formula	space group	case	functional	remark	result	experiment
ordered W$_{0.75}$Mo$_{0.25}$	P2/m, #10	+1.5% shear deformation between [001] and [010]	DFT (PBEsol)	-	mean distance to the nearest neighbour 2.712 Å; shortest distance from Mo to its first shell of neighbours 2.711 Å; longest distance from Mo to its first shell of neighbours 2.747 Å	-
WVO$_{4}$	Cmmm, #65	-	DFT (PBE)	-	density of states within about 0.2 eV of the Fermi level 0.442 states/eV per atom; spin polarisation near the Fermi level 59.06 %; largest spin moment on one atom 1.674 μB	-
Sn$_{3}$PtTe$_{8}$	P$\bar{3}$m1, #164	-	PBE+rVV10L	doubtful: it includes the strain energy of another functional's geometry	energy of formation -0.19 eV/atom	-
HfZr$_{4}$Ti$_{3}$Si$_{8}$	Pm, #6	-	DFT (PBE)	-	lattice constant a 6.833 Å; lattice constant b 3.741 Å; lattice constant c 10.43 Å; density 5.682 g/cm³; mean distance to the nearest neighbour 2.558 Å; β of the conventional cell 90.23 °	-
Y$_{2}$ScInN$_{4}$	Cm, #8	(001) in-plane biaxial strain of +1%	DFT (PBEsol)	-	theoretical smallest direct gap 1.286 eV	-
ReMnAl$_{2}$Sn$_{2}$	P$\bar{4}$m2, #115	-	DFT (PBEsol)	-	lattice constant a 4.197 Å; lattice constant c 6.095 Å; density 8.238 g/cm³; mean distance to the nearest neighbour 2.644 Å	-
Ga4Al3As7	R3m	-	GFN1-xTB (tight binding)	-	lowest optical phonon at the zone centre (negative if imaginary) 28.48 cm⁻¹	-
TiO2-II	Pbcn	-1.5% uniaxial strain along [001], other dimensions held	SevenNet-l3i5+D3(BJ) (machine-learned potential)	-	energy relative to the unstrained cell 2.398 meV/atom; uniaxial stress, positive in tension -4.984 GPa	-
ZnTe (zinc telluride)	-	-	DFT (LDA)	-	volume 26.7 Å³/atom	volume 28.22 Å³/atom (diffraction)
L10 MnPd	P4/mmm	+3% shear strain between [100] and [001]	DFT (PBE)	-	mean distance to the nearest neighbour 2.691 Å; shortest distance from Mn to its first shell of neighbours 2.691 Å; longest distance from Mn to its first shell of neighbours 2.848 Å	-
GeSiO4	Cmmm	-	DFT (LDA)	-	theoretical smallest direct gap 2.889 eV	-
PtGe$_{2}$ (platinum digermanide)	Pnnm, #58	(001) in-plane biaxial strain of -2%	DFT (r2SCAN)	-	lattice constant a 5.646 Å; lattice constant b 6.091 Å; lattice constant c 3.093 Å; density 10.63 g/cm³; mean distance to the nearest neighbour 2.489 Å; shortest distance from Ge to its first shell of neighbours 2.488 Å	PtGe2 (Pnnm): a = 5.779, b = 6.197, c = 2.914 Å (diffraction, on the paper's own axes)
ordered Ga$_{0.5}$Al$_{1.5}$O$_{3}$	R3, #146	-	HSE06@PBE	-	theoretical band gap 6.32 eV	Ga0.5Al1.5O3 (alloy, R-3c): band gap 7.88 eV (film, XPS energy-loss onset)
Dion–Jacobson CsCa$_{2}$Nb$_{3}$O$_{10}$	P4/mmm, #123	-	MACE-MPA-0 (machine-learned potential)	-	lowest optical phonon at the zone centre (negative if imaginary) -106.2 cm⁻¹	-
In$_{3}$Al$_{4}$P$_{3}$As$_{4}$	R3m, #160	external pressure of 1.5 GPa	PBE+D3(BJ)	-	volume 23.7 Å³/atom	-
MgCdHg2Te4	Pmm2	-	PET-MAD-S 1.6 (machine-learned potential)	without LO-TO splitting	top optical phonon 249 cm-1	-
Ti2NBr	Pmm2	-	rev-vdW-DF2	-	theoretical band gap 0.00 eV	-
CuMnP	P4/nmm	+2.4% uniaxial strain along [100]	MACE-MPA-0 (machine-learned potential)	-	energy relative to the unstrained cell 1.010 meV/atom; uniaxial stress, positive in tension 1.173 GPa	-
SnZn$_{4}$O$_{5}$	Imm2, #44	-	MACE-MPA-0 (machine-learned potential)	without LO-TO splitting	top optical phonon 474 cm-1	-
CaCN$_{2}$ (calcium carbodiimide)	R$\bar{3}$m, #166	under uniaxial strain of +2.4% in the [11$\bar{2}$0] direction	GW (G₀W₀@PBE)	-	theoretical band gap 5.30 eV	-
In$_{2}$AlGaS$_{6}$	Cm, #8	-	DFT (PBE)	-	density 3.973 g/cm³; mean distance to the nearest neighbour 2.410 Å; lattice constant a 16.02 Å; lattice constant b 3.789 Å; lattice constant c 7.271 Å; β of the conventional cell 100.8 °	-
C$_{5}$Si	P3m1, #156	(0001) in-plane biaxial strain of +0.75%	PET-OMat-S (machine-learned potential)	-	energy relative to the unstrained cell 1.777 meV/atom; mean in-plane stress, positive in tension 5.144 GPa	-
GaAlO$_{3}$	R3c, #161	-	DFT (PBE)	without LO-TO splitting	top optical phonon 684 cm-1	-
Ba$_{4}$Y$_{2}$ScSbSe$_{10}$	Cm, #8	-	hybrid DFT (HSE06)	-	theoretical band gap 1.74 eV	-
LiCl (lithium chloride)	P6$_{3}$mc, #186	-	MACE-MPA-0 (machine-learned potential)	-	volume 21.5 Å³/atom	LiCl (Fm-3m): volume 17.00 Å³/atom (diffraction)
HfTi$_{2}$Si$_{3}$	Cmmm, #65	external pressure of 12 GPa	PET-OMat-S (machine-learned potential)	-	volume 14.4 Å³/atom	-
ZrSSe	P3m1	-	DFT (PBEsol)	doubtful: it includes the strain energy of another functional's geometry	energy of formation -1.45 eV/atom	-
full-Heusler NiRh$_{2}$Sn	-	-	revPBE	-	net moment 0.26 μB/atom	saturation moment per atom 0.15 μB (L2_1 Heusler, 4.2 K, in 66 kOe field)
hexagonal InGaO$_{3}$	P6$_{3}$/mmc, #194	-	DFT (r2SCAN)	-	energy of formation -2.00 eV/atom	-
AgScGe$_{2}$O$_{6}$	R$\bar{3}$, #148	-	PW91	-	mean electron mass 0.42 m_e	-
W$_{2}$IrNi	Pmm2, #25	-	DFT (PBEsol)	-	density of states within about 0.2 eV of the Fermi level 0.684 states/eV per atom; mean Fermi velocity 4.181 10⁵ m/s	-
ZrSnS$_{2}$Se$_{2}$	-	nanosheet, both in-plane lattice constants changed by +1%	DFT (PBE)	-	energy relative to the unstrained cell 1.701 meV/atom; mean in-plane stress, positive in tension 0.682 N/m	-